Computed values

(010) monoclinic ordered Mg0.2Cd0.2Zn0.6Te surface (space group Cm, #8), 6.6 Å thick film; DFT-r2SCAN; ionization potential: 5.56 eV
monoclinic Cu2ZnSiO4 (space group C2/m, #12); SCAN+rVV10 (remark: doubtful: it includes the strain energy of another functional's geometry); E_f: -1.69 eV per atom
monoclinic ordered In0.625Al0.375N (space group Pm, #6), O_N center (site 1 of 6), substituted fraction x = 1/16; SevenNet-0 (machine-learned potential); substitution energy: -2.82 eV
Mn2InTaO6 (space group R3); r2SCAN+rVV10; largest single-site spin moment (m_max): 4.294 Bohr magnetons
rhombohedral hafnium gallium nitride (Hf2GaN) (space group R3m, #160), (11-20) surface, 6.3 Å thick film; r2SCAN+D3(BJ)-ATM; electron work function: 3.37 eV
Ba2GeTe5 (space group Cm); DFT-PBEsol; density of states within about 0.4 eV of the Fermi energy: 0.166 states/eV per atom
Zn-In compound Zn2In3, (100) slab, ~11 Å thick, outermost In replaced by Ga; DFT (LDA); electron work function: 4.44 eV
monoclinic barium vanadium oxide (Ba2V2O7) (space group C2/m, #12), (110) surface, 12.3 Å thick film; HSE12s; calculated energy gap: 5.38 eV; vs experiment: bulk Ba2V2O7 (P-1): band gap 3.09 eV (powder, UV-visible absorption edge)